We ran DFT-r2SCAN on CuAg2Pt3 in P-3m1, trigonal and found that its volume is 15.2 Å³/atom.

We ran DFT-PBEsol on In2GeTe4 in C2/m, monoclinic and found that its volume is 29.7 Å³/atom.

We ran GFN1-xTB (tight binding) on Al3P2As in C222 and found that its volume is 21.4 Å³/atom.

When SnPS3 in R-3 is calculated with r2SCAN+rVV10, the volume is 24.1 Å³/atom. In the lab, SnPS3 (P21/c) shows a volume of 22.66 Å³/atom (diffraction).

When wurtzite GaN in P63mc (+1.2% uniaxial strain along [1-100]) is calculated with Stillinger-Weber (force field), the volume is 11.5 Å³/atom. Measurements on unstrained GaN (P63mc) find a volume of 11.52 Å³/atom (diffraction).

When ZnLi2GeSe4 in I-42m, tetragonal is calculated with rev-vdW-DF2, the volume is 23.4 Å³/atom. Experimentally, ZnLi2GeSe4 (Pc) has a volume of 23.15 Å³/atom (296 K, diffraction).

We ran WC on Cs2TeN2 in R-3m, rhombohedral and found that its volume is 34.5 Å³/atom.

We ran MACE-MPA-0 (machine-learned potential) on Ba4SeS2Te in Pmmm, orthorhombic (ε_[001] = +0.5%, uniaxial) and found that its volume is 37.4 Å³/atom.

We ran DFT-r2SCAN on AuCs2As in Cmcm, orthorhombic (under 2 GPa pressure) and found that its volume is 33.7 Å³/atom.

When Ga2BAlN3P in Pm, monoclinic is calculated with SevenNet-l3i5 (machine-learned potential), the volume is 11.6 Å³/atom.

When PbHgTeSe in Pmm2, orthorhombic is calculated with PET-OMat-S (machine-learned potential), the volume is 38.9 Å³/atom.

We ran r2SCAN+D3(BJ)-ATM on cubic cesium silver bismuth chloride ((001) plane strained biaxially by -1.6%) and found that its volume is 30.6 Å³/atom. Experiment gives unstrained Cs2AgBiCl6 (Fm-3m) a volume of 31.43 Å³/atom (293 K, diffraction).

We ran DFT-PBEsol on PtHfSi in F-43m, cubic and found that its volume is 18.3 Å³/atom. Experiment gives PtHfSi (Pnma) a volume of 15.91 Å³/atom (diffraction).

When V3PtS3Se5 in P3m1 is calculated with rVV10, the volume is 20.6 Å³/atom.

When wolframite-type magnesium tungstate is calculated with DFT-HSE06, the volume is 10.9 Å³/atom. In the lab, MgWO4 (P2/c) shows a volume of 10.98 Å³/atom (diffraction).

We ran DFT (LDA) on hexagonal lithium peroxide ((0001) plane strained biaxially by -0.8%) and found that its volume is 7.6 Å³/atom. In the lab, unstrained LiO (P63/mmc) shows a volume of 8.47 Å³/atom (diffraction).

We ran DFT-HSE06 on Tl3In2Cl2Br3 in Cm and found that its volume is 36.5 Å³/atom.

We ran Tersoff (force field) on ordered Ge0.25Si0.75 in I-42d, tetragonal (ε_[100] = -1.5%, uniaxial) and found that its volume is 20.5 Å³/atom.

We ran DFT (LDA) on ordered In0.5Al0.5P in P-4m2, tetragonal ((100) plane strained biaxially by -1.5%) and found that its volume is 21.9 Å³/atom.

We ran PET-MAD-S 1.6 (machine-learned potential) on Sn4Cu in Ccce, orthorhombic (remark: doubtful) and found that its volume is 24.9 Å³/atom.

We ran DFT-r2SCAN on CsSrBiBr6 in P312 (+1.6% biaxial strain in the (11-20) plane) and found that its volume is 45.8 Å³/atom.

We ran AM05 on rock-salt lithium bromide and found that its volume is 20.8 Å³/atom. In the lab, it shows a volume of 20.81 Å³/atom (diffraction).

When LiC2Se2 in C2/m is calculated with DFT-HSE06, the volume is 21.7 Å³/atom.

When Pb3Sn3S2Se4 in C2, monoclinic is calculated with DFT-r2SCAN, the volume is 27.8 Å³/atom.